Simulation summary

YbPd<sub>2</sub>Pb<sub>2</sub> [#139], pressurized to 4.5 GPa by PBEsol -> unit-cell parameter a 4.835 Å, c-axis lattice parameter 9.805 Å, mass per unit volume 11.59 g/cm³, mean nearest-neighbour (NN) spacing 2.796 Å, minimum first-shell distance around Pb 2.634 Å, longest Pb–neighbour distance in the first coordination sphere 2.812 Å
Ti2SiGe [P2/m], -3.6% uniaxial strain along [100] by PBE -> unit-cell parameter a 2.771 Å, unit-cell parameter b 3.837 Å, c-axis lattice parameter 5.771 Å, mass per unit volume 5.389 g/cm³, mean nearest-neighbour (NN) spacing 2.630 Å, minimum first-shell distance around Si 2.609 Å
Heusler TiCo2Sn [Fm-3m] by PBE -> unit-cell parameter a 6.089 Å, mass per unit volume 8.370 g/cm³, mean nearest-neighbour (NN) spacing 2.636 Å; vs experiment: a = 6.07 Å (L2_1), density = 8.49 g/cm³ (AlCu2Mn type, X-ray density)
CuGaSSe [#25] by PBE -> unit-cell parameter a 3.857 Å, unit-cell parameter b 3.913 Å, c-axis lattice parameter 5.578 Å, mass per unit volume 4.818 g/cm³, mean nearest-neighbour (NN) spacing 2.353 Å, minimum first-shell distance around S 2.296 Å
SbSBr [Pnma], -2% biaxial strain in the (010) plane by PBE+D3(BJ) -> unit-cell parameter a 8.017 Å, unit-cell parameter b 3.971 Å, c-axis lattice parameter 9.530 Å, mass per unit volume 5.117 g/cm³, mean nearest-neighbour (NN) spacing 2.655 Å, minimum first-shell distance around Sb 2.511 Å; vs experiment: SbSBr (Pnma): a = 8.26, b = 3.97, c = 9.79 Å (diffraction, on the paper's own axes); unstrained SbSBr (Pnma): density = 4.94 g/cm³ (298 K, X-ray)
magnesium manganite (MgMn<sub>2</sub>O<sub>4</sub>) [#88] by r2SCAN (remark: not the ground state) -> unit-cell parameter a 6.049 Å, c-axis lattice parameter 8.247 Å, mass per unit volume 4.362 g/cm³, mean nearest-neighbour (NN) spacing 1.939 Å
Fe<sub>2</sub>CoNi [#44] by PBE -> unit-cell parameter a 2.470 Å, unit-cell parameter b 8.288 Å, c-axis lattice parameter 4.423 Å, mass per unit volume 8.413 g/cm³, mean nearest-neighbour (NN) spacing 2.470 Å
Hf<sub>3</sub>S<sub>4</sub>Se<sub>2</sub> [#8], -1% (010) biaxial strain by PBE+D3(BJ) -> unit-cell parameter a 13.22 Å, unit-cell parameter b 3.649 Å, c-axis lattice parameter 8.528 Å, mass per unit volume 6.867 g/cm³, mean nearest-neighbour (NN) spacing 2.552 Å, minimum first-shell distance around S 2.513 Å
RuCo2NiSi8 [P4/mmm] by PBE -> unit-cell parameter a 3.797 Å, c-axis lattice parameter 11.21 Å, mass per unit volume 5.162 g/cm³, mean nearest-neighbour (NN) spacing 2.327 Å
Sc<sub>2</sub>InAl<sub>3</sub>N<sub>6</sub> [#38], -1% (001) biaxial strain by PBE -> unit-cell parameter a 4.348 Å, unit-cell parameter b 4.352 Å, c-axis lattice parameter 13.04 Å, mass per unit volume 4.978 g/cm³, mean nearest-neighbour (NN) spacing 2.069 Å, strain perpendicular to the (001) plane 0.913 %
NbMoN2 [P-3m1], -1.5% biaxial strain in the (0001) plane by PBEsol -> unit-cell parameter a 2.885 Å, c-axis lattice parameter 11.02 Å, mass per unit volume 9.067 g/cm³, mean nearest-neighbour (NN) spacing 2.147 Å, minimum first-shell distance around Mo 2.126 Å, longest Mo–neighbour distance in the first coordination sphere 2.158 Å
TiCoNiSi<sub>6</sub> [#107] by PBE -> unit-cell parameter a 3.658 Å, c-axis lattice parameter 19.19 Å, mass per unit volume 4.319 g/cm³, mean nearest-neighbour (NN) spacing 2.355 Å, minimum first-shell distance around Co 2.273 Å, longest Co–neighbour distance in the first coordination sphere 2.345 Å
C15 CaPd<sub>2</sub> [#227], pressurized to 4 GPa by r2SCAN -> unit-cell parameter a 7.591 Å, mass per unit volume 7.682 g/cm³, mean nearest-neighbour (NN) spacing 2.838 Å, minimum first-shell distance around Pd 2.684 Å, longest Pd–neighbour distance in the first coordination sphere 2.684 Å, (V − V<sub>0</sub>)/V<sub>0</sub> -3.454 %; vs experiment: CaPd2 (Fd-3m) at ambient pressure: a = 7.665 Å (powder)
Sr<sub>2</sub>ZrNbO<sub>6</sub> [#38], pressurized to 2 GPa by PBEsol -> unit-cell parameter a 8.125 Å, unit-cell parameter b 5.743 Å, c-axis lattice parameter 5.743 Å, mass per unit volume 5.642 g/cm³, mean nearest-neighbour (NN) spacing 2.182 Å, average distance from the Nb site to its 6 nearest neighbors 2.016 Å
Cd<sub>3</sub>Hg<sub>3</sub>SeTe<sub>5</sub> [#8], [100] axis strained uniaxially by +2% by PBEsol -> unit-cell parameter a 24.09 Å, unit-cell parameter b 4.529 Å, c-axis lattice parameter 7.902 Å, mass per unit volume 6.807 g/cm³, mean nearest-neighbour (NN) spacing 2.765 Å, minimum first-shell distance around Cd 2.792 Å
HfZrCN [#187], -1% (0001) biaxial strain by PBE -> unit-cell parameter a 3.190 Å, c-axis lattice parameter 11.08 Å, mass per unit volume 10.05 g/cm³, mean nearest-neighbour (NN) spacing 2.278 Å, minimum first-shell distance around C 2.256 Å, longest C–neighbour distance in the first coordination sphere 2.331 Å
FeB-type TiSi [Pnma], +1% uniaxial strain along [001] by PBE -> unit-cell parameter a 6.517 Å, unit-cell parameter b 3.642 Å, c-axis lattice parameter 5.058 Å, mass per unit volume 4.202 g/cm³, mean nearest-neighbour (NN) spacing 2.497 Å, minimum first-shell distance around Ti 2.582 Å; vs experiment: TiSi (Pnma): a = 6.55, b = 3.64, c = 4.99 Å (published cell of synthetic TiSi, on the paper's own axes); unstrained TiSi (Pnma): density = 4.21 g/cm³ (X-ray)
Hf2SSe3 [P3m1] by PBE+D3(BJ) -> unit-cell parameter a 3.686 Å, c-axis lattice parameter 12.00 Å, mass per unit volume 7.360 g/cm³, mean nearest-neighbour (NN) spacing 2.623 Å, minimum first-shell distance around Se 2.660 Å, longest Se–neighbour distance in the first coordination sphere 2.675 Å
Sc3FeSi3 [Pnma] by PBE -> unit-cell parameter a 11.64 Å, unit-cell parameter b 3.995 Å, c-axis lattice parameter 10.01 Å
MoSSe, two-dimensional structure by PBEsol -> unit-cell parameter a 3.201 Å, mean nearest-neighbour (NN) spacing 2.434 Å, thickness between the outermost atoms 3.222 Å
Pd<sub>5</sub>SiSn [#160] by PBE -> unit-cell parameter a 4.258 Å, c-axis lattice parameter 22.52 Å, mass per unit volume 9.561 g/cm³, mean nearest-neighbour (NN) spacing 2.610 Å, minimum first-shell distance around Si 2.537 Å, longest Si–neighbour distance in the first coordination sphere 2.604 Å
Na<sub>6</sub>ZnSn<sub>2</sub> [#12] by PBEsol -> unit-cell parameter a 9.988 Å, unit-cell parameter b 5.431 Å, c-axis lattice parameter 9.239 Å, mass per unit volume 2.951 g/cm³, mean nearest-neighbour (NN) spacing 2.965 Å, conventional-cell β 98.22 degrees; vs experiment: a = 10.077, b = 5.473, c = 9.316 Å (single crystal, 293 K, single-crystal X-ray diffraction, on the paper's own axes)
AlBAs<sub>2</sub> [#24] by r2SCAN -> unit-cell parameter a 5.247 Å, unit-cell parameter b 5.360 Å, c-axis lattice parameter 20.45 Å, mass per unit volume 4.333 g/cm³, mean nearest-neighbour (NN) spacing 2.203 Å, minimum first-shell distance around As 2.126 Å
CaC2-type barium peroxide by PBEsol -> unit-cell parameter a 3.805 Å, c-axis lattice parameter 6.820 Å, mass per unit volume 5.696 g/cm³, mean nearest-neighbour (NN) spacing 1.878 Å, minimum first-shell distance around Ba 2.669 Å, longest Ba–neighbour distance in the first coordination sphere 2.791 Å; vs experiment: a = 3.802, c = 6.779 Å (diffraction), density = 5.43 g/cm³ (tetragonal)
aluminum tantalate (AlTaO<sub>4</sub>) [#119], -1% (001) biaxial strain by PBE -> unit-cell parameter a 3.800 Å, c-axis lattice parameter 9.697 Å, mass per unit volume 6.449 g/cm³, mean nearest-neighbour (NN) spacing 1.947 Å, minimum first-shell distance around O 1.943 Å, longest O–neighbour distance in the first coordination sphere 2.017 Å; vs experiment: unstrained AlTaO4 (alumotantite, Pbcn): density = 7.47 g/cm³
hexagonal InGaO3 [P63/mmc] by PBEsol -> unit-cell parameter a 3.329 Å, c-axis lattice parameter 12.06 Å, mass per unit volume 6.672 g/cm³, mean nearest-neighbour (NN) spacing 1.992 Å; vs experiment: a = 3.31, c = 12.039 Å (database record of J. Inorg. Nucl. Chem. 30)
YSb<sub>2</sub>BN<sub>4</sub> [#8], pressurized to 6 GPa by PBEsol -> unit-cell parameter a 13.81 Å, unit-cell parameter b 3.118 Å, c-axis lattice parameter 4.744 Å, mass per unit volume 6.496 g/cm³, mean nearest-neighbour (NN) spacing 1.845 Å, mean first-shell distance at the Sb site 2.357 Å
Tm2Cr15Co2 [R-3m] by PBE -> unit-cell parameter a 8.444 Å, c-axis lattice parameter 12.25 Å
Ti<sub>3</sub>Mo<sub>2</sub>Cu<sub>5</sub> [#156], pressurized to 5 GPa by r2SCAN -> unit-cell parameter a 2.673 Å, c-axis lattice parameter 22.18 Å, mass per unit volume 7.904 g/cm³, mean nearest-neighbour (NN) spacing 2.602 Å, minimum first-shell distance around Cu 2.485 Å, longest Cu–neighbour distance in the first coordination sphere 2.709 Å
RbBiRu<sub>2</sub>O<sub>6</sub> [#123] by PBE -> unit-cell parameter a 4.061 Å, c-axis lattice parameter 7.608 Å, mass per unit volume 7.843 g/cm³, mean nearest-neighbour (NN) spacing 2.125 Å
WTeO6 [P4/mbm] by PBEsol -> unit-cell parameter a 5.258 Å, c-axis lattice parameter 7.601 Å, mass per unit volume 6.439 g/cm³, mean nearest-neighbour (NN) spacing 1.906 Å
Gd2S2Te [I4/mmm], at 2 GPa by PBEsol -> unit-cell parameter a 4.341 Å, c-axis lattice parameter 13.36 Å, mass per unit volume 6.681 g/cm³, mean nearest-neighbour (NN) spacing 2.824 Å, average distance from the Gd site to its 4 nearest neighbors 2.634 Å